DFT results

[r2SCAN+rVV10] arsenopyrite-type FeAsSe, (100) face, NSP calculation: work function Φ = 5.0 eV
[r2SCAN] Mo2NbLa2TlO12 (P-1): formation energy = -2.8 eV atom⁻¹
[HSE06] T2-Al2MgC2: calculated smallest direct gap = 3.84 eV
[r2SCAN+rVV10] TiSeS (F-43m): net magnetization = 0.0 Bohr magnetons per atom
[r2SCAN] Co2VTiCaSb3 (P3m1): K_0 = 97 GPa
[a model fitted to full electron-phonon transport (PBEsol, on bands fitted to HSE06's, with spin-orbit coupling)] Ga2ZnGeAs4 (I-42m), carriers: both: maximum p-type power factor (direction-averaged, from a model fitted to full matrix elements) = 29 μW/(cm K²)
[HSE06, with a core hole and no reference] Fe2Sb4O(CO2)4F24 (C2), element: O: average O 1s binding energy (HSE06, core hole) = 529.17 eV
[r2SCAN] PdCa3 (Pnma), (010) face: surface energy σ = 0.5 J m⁻²
[HSE06] Li2Te (P6_3/mmc): calculated smallest direct gap = 3.29 eV
[r2SCAN] Zr8Re (C2/m), (20-1) surface (remark: perhaps lowered by a distortion): surface energy σ = 1.7 J m⁻²
[Meep, on r2SCAN with the gap of HSE06] Sb12SiO20 (I23): wire-grid polarizer extinction ratio at 248 nm = 29.4 dB, pass-axis transmittance of the wire grid at 248 nm = 44 %
[r2SCAN] Ag3Pd2Hf (P4/nmm): line resistivity at 8 nm linewidth and 300 K (square cross-section, r2SCAN) = 24.5 uOhm cm
[vdW-DF-cx] Ag2Te5 (R-3m): crystal density = 7.59 g/cc, ΔE vs. competing phases = 23 meV atom⁻¹, total density of states (TDOS) at E_F = 0.61 per eV per atom
[HSE06] TaSbO4 (Pna21): volume per atom = 14 Å³/atom [observed: TaSbO4 (Pnna): volume = 13.37 Å³/atom (diffraction)]
[r2SCAN+rVV10] SnCdCs2Te4 (Fddd), (011) face: surface energy σ = 0.2 J m⁻²
[r2SCAN+U] Cm7Mo7O30 (R-3): crystal density = 8.62 g/cc, ΔE vs. competing phases = 28 meV atom⁻¹